DFT results

HSE run on V4CoNi3Si4 (Pmm2, no. 25) finished: calculated band-gap energy = 0.00 eV
GGA-PBEsol run on PtZn2Sn (P63/mmc, no. 194) finished: calculated band-gap energy = 0.00 eV
r²SCAN run on NaLuTe2 (P-6m2, no. 187) finished: calculated band-gap energy = 0.00 eV
r²SCAN run on U3As4 (I-43d, no. 220) finished: calculated band-gap energy = 0.00 eV; vs expt.: band gap 0 eV (a metal, no gap)
PBE0 run on ordered Cd0.4Zn0.6S0.6Se0.4 (R3m, no. 160) finished: calculated band-gap energy = 2.97 eV
HSE06+D3(BJ) run on ReSeTe (P-1, no. 2) finished: calculated band-gap energy = 1.14 eV
rVV10 run on VSn2S6 (R-3, no. 148) finished: calculated band-gap energy = 0.00 eV
HSE run on Ca2MnSe3 (Cmcm, no. 63), ferromagnetic (001) planes stacked antiferromagnetically finished: calculated band-gap energy = 2.69 eV
GGA-PBEsol run on CaZrO3 (I4/mcm, no. 140), same cell size and shape as SrZrO3 finished: calculated band-gap energy = 3.67 eV
r²SCAN run on Sc2OsNi (P4/mmm, no. 123) finished: calculated band-gap energy = 0.00 eV
HSE run on CrMn3 (Pm-3m, no. 221) finished: calculated band-gap energy = 0.00 eV
r²SCAN run on ThCu2Sb2 (P-3m1), +2.25% biaxial strain in the (0001) plane finished: calculated band-gap energy = 0.00 eV